First-principles data

| compound | space group | system | experiment | functional | remark | result |
|---|---|---|---|---|---|---|
| orthorhombic MgGeN2 | Pna21 | - | MgGeN2 (Pna21): band gap = 4.28 eV (film, optical transmittance) | RS-DDH | - | computed largest Eg near the Fermi energy 4.641 eV; computed energy gap between occupied and unoccupied states 4.641 eV |
| tetragonal As₂BaFeMn | I-4m2 | - | - | PET-OMat-S (machine-learned potential) | doubtful: it relaxed to a cell whose proportions differ from the given one's by over 8% | bulk modulus B0 51 GPa |
| rhombohedral F₆NiRh | R-3 | (10-10) surface, 5.7 Å film | - | PBEsol | - | density of states N(E) averaged over approximately EF ± 0.2 eV 0.706 states/eV per atom; spin polarization ratio near the Fermi energy -89.06 %; maximum local spin moment 1.735 μ_B |
| Cs4N6BrCl | Cmmm | - | - | PET-MAD-S 1.6 (machine-learned potential) | - | enthalpy of formation -0.9 eV per atom |
| trigonal NiP₂Si | P3m1 | (11-20) surface, 6.9 Å film | - | PBEsol | - | surface energy 1.1 J/m2 |
| SrSnF6 | Fm-3m | (001) surface, 8.7 Å film | - | r2SCAN+D3(BJ) | - | computed smallest direct gap 6.358 eV |
| monoclinic Pt₄Si₃Sr₂ | C2 | neutral Si on the Pt site (3-fold site), 36-atom cell, from the pure elements | - | PBEsol | - | energy of formation 1.1 eV |
| ScZr3In3 | - | (0001) film, about 12 Å thick (on the ordered crystal's own axes), with Cd for the outermost In | - | PBEsol | - | density of states N(E) averaged over approximately EF ± 0.2 eV 1.081 states/eV per atom |
| orthorhombic ordered BaS₀.₂Se₀.₈ | Immm | (100) surface, 4.6 Å film | - | PBEsol+D3(BJ) | doubtful: it includes the strain energy of another functional's geometry | surface energy 0.7 J/m2 |
| monoclinic ordered Ge₀.₂₅Si₀.₇₅ | Pm | - | - | HSE06 | - | computed largest Eg near the Fermi energy 0.789 eV; computed energy gap between occupied and unoccupied states 0.789 eV |
| monoclinic CuF₅Zn | C2/c | Cl-on-F substitution (site 1 of 3), 1 in 20 | - | r²SCAN | not the ground state | substitution energy E_sub 2.2 eV |
| tetragonal Ir₄RuY₅ | P4/mmm | (110) surface, 9.6 Å film | - | HSE06 | doubtful: it includes the strain energy of another functional's geometry | surface energy 1.6 J/m2 |